First-principles data

When TiAuIn in F4̄3m is calculated with DFT-LDA, the calculated minimum direct energy gap is 0.783 eV.

When Na3InI2Cl4 in P-1 (+3% biaxial strain in the (001) plane) is calculated with HSE06 hybrid DFT, the calculated minimum direct energy gap is 3.113 eV, the ΔE vs. the undeformed cell is 4.129 meV atom⁻¹ and the mean biaxial stress (tension positive) is 0.692 GPa.

When La₄Se₃O₄ in Amm2 is calculated with HSE06 hybrid DFT, the calculated minimum direct energy gap is 2.264 eV. As measured, La4Se3O4 (Amm2) has a band gap of 1.89 eV (diffuse reflectance).

We ran HSE06 hybrid DFT on LuInB₂O₆ in R3̄ and found that its calculated minimum direct energy gap is 6.135 eV.